First-principles data

ordered Mg0.5Cd0.5O [P4/mmm, tetragonal], (1 1 0) facet, 9.2 Å film / PBE / calculated lowest direct bandgap: 1.909 eV
Rh2S3 [R-3c, rhombohedral], (0001) facet, 5.3 Å film / HSEsol (remark: doubtful: the step to a band edge, which was taken from another method's bands, may not hold here) / calculated lowest direct bandgap: 0.790 eV [experiment: bulk Rh2S3 (Pbcn): band gap 0.8 eV (300 K, thermal activation)]
Sc2InN3, (001) film, about 10 Å thick ({110} on the underlying cubic axes), with Y for the outermost Sc / r2SCAN / calculated lowest direct bandgap: 0.808 eV
ordered H2Cd0.5Zn0.5O2 [P2/m, monoclinic], freestanding sheet, 2 layers / r2SCAN / calculated lowest direct bandgap: 2.761 eV